MACE-MPA-0 (machine-learned potential) predicts that YLa2Al (P4mm) has a softest optical mode frequency at q = 0 (negative if unstable) of 56.04 cm^-1. PBEsol gives HfSi3O8 (C2/m) a softest optical mode frequency at q = 0 (negative if unstable) of 22.80 cm^-1. r2SCAN predicts that ScGaInP3 (P6_3mc) (in the InGaAlP3 lattice) has a mean clamped-ion dielectric constant of 9.005 and a static refractive index n(0) averaged over directions of 3.001. r2SCAN gives SiGe3N4O2 (P1) a mean nearest-neighbour (NN) distance of germanium for a coordination number of 4 of 1.810 Å. r²SCAN+D3(BJ) gives SrCaSn2O6 (Imm2) an electron effective mass m* of 0.36 m_e. PET-OMat-S (machine-learned potential) predicts that AuPdSc2 (Fm-3m) has a formation enthalpy of -0.85 eV atom⁻¹. r²SCAN+D3(BJ) predicts that PtZr2S6 (P-3m1) (uniaxially strained by +2% along [1-100]) has a softest optical mode frequency at q = 0 (negative if unstable) of 26.78 cm^-1. HSE06 gives Ti5NbC3 (P31m) an average volume per atom of 13.2 Å³ per atom. PBEsol predicts that Sr4N2HI (R-3m) (in the Ba4N2HI lattice) (remark: without LO-TO splitting) has a highest-frequency Γ mode without LO–TO splitting of 521 cm^-1. r2SCAN predicts that Pb2CdS3 (Immm) has a longest S bond length in the first coordination shell of 3.058 Å. r2SCAN predicts that Sn4CuPd (P4/mmm) has a unit-cell parameter a of 4.570 Å, a cell parameter along the c axis of 6.439 Å, a mass density of 7.961 g/cm³, a nearest-neighbor distance averaged over all atoms of 2.789 Å and a mean nearest-neighbour (NN) distance of copper for a coordination number of 8 of 2.786 Å. HSE06 predicts that SbNbO4 (Cmc2_1) ((001)-plane biaxial strain: +0.8%) has an average volume per atom of 14.1 Å³ per atom. In experiments on unstrained SbNbO4 (Pna21), the volume is 13.47 Å³/atom (diffraction).